| crystal | symmetry | case | lab value | functional | cell volume per atom [Å^3/atom] |
|---|---|---|---|---|---|
| Ru2CuAl | Fm-3m | - | - | r2SCAN+rVV10 | 12.9 |
| La4NiPt3Zn2 | Cm | - | - | r2SCAN | 22.3 |
| Si | P21/m | at 4 GPa | Si (Fd-3m) at ambient pressure: volume 20.02 Å³/atom (298 K, diffraction) | rVV10 | 20.3 |
| Hf2P2Se | P-3m1 | - | - | r2SCAN | 21.1 |
| In5As2Sb3 | Imm2 | - | - | PBEsol | 31.9 |
| Ba4SSe3 | R-3m | - | - | r2SCAN50+SOC | 35.4 |
| Mg3ZnTe4 | P-43m | +4.5% biaxial strain in the (111) plane | - | AM05 | 34.2 |
| La2RhAuC | P4/mmm | - | - | r2SCAN | 22.2 |
| Ru3Zn2Si | Cmmm | - | - | r2SCAN | 13.0 |
| Mg2PtO4 | Cmmm | - | - | HSE06 | 11.0 |
| Na2LiSb | F-43m | - | - | r2SCAN | 23.0 |
| CdSbBr | P21/m | - | - | rVV10 | 31.7 |
| Nb3Mo | Fm-3m | - | - | SOGGA | 16.7 |
| Ti3Cu2NiGaAl2 | Amm2 | - | - | r2SCAN | 14.2 |
| ScAlN2 | P4/mmm | +2.4% biaxial strain in the (001) plane | - | r2SCAN | 10.4 |
| Sn3Pb3C4Ge2 | Cm | - | - | HSE06 | 20.7 |
| La2In2TeSe3 | Pm | - | - | r2SCAN | 27.9 |
| Pb2AlTaO6 | Fm-3m | -1% biaxial strain in the (001) plane | - | OFR2 | 11.9 |
| In2BP3 | Imm2 | - | - | PBEsol | 19.8 |
| eta-Mn3N2 | - | - | - | PBEsol | 9.2 |
| ZrTiTa2Si2 | I4mm | - | - | r2SCAN+SOC | 17.4 |
| MoSSe | Cm | +0.75% biaxial strain in the (100) plane | - | CHGNet 0.3.0+D3(BJ) (machine-learned potential) | 18.5 |
| PbGeSi2O8 | Immm | - | - | PBEsol | 9.7 |
| V3MoSi2Ge2 | Pmm2 | - | - | HSE06 | 13.8 |
| MoWS6 | C2/m | - | - | PBEsol | 18.7 |
| Ca2MgY3Te3Se3 | Cm | - | - | HSE06 | 26.6 |
| In2Al2PSb3 | P3m1 | - | - | CAM-B3LYP | 29.6 |
| gamma-CsPbI3 | Pnma | +1% biaxial strain in the (001) plane | unstrained CsPbI3 (Pnma): volume 47.46 Å³/atom (295 K, diffraction) | r2SCAN | 47.1 |
| Mg3ZrTi2N6 | C2/m | - | - | r2SCAN-L | 10.3 |
| TaZr2S6 | P-3m1 | - | - | rVV10 | 22.0 |
| Ba4AsP | P4/mmm | - | - | HSE06 | 38.9 |
| ScInW2O8 | P-3m1 | at 8 GPa | - | r2SCAN | 15.6 |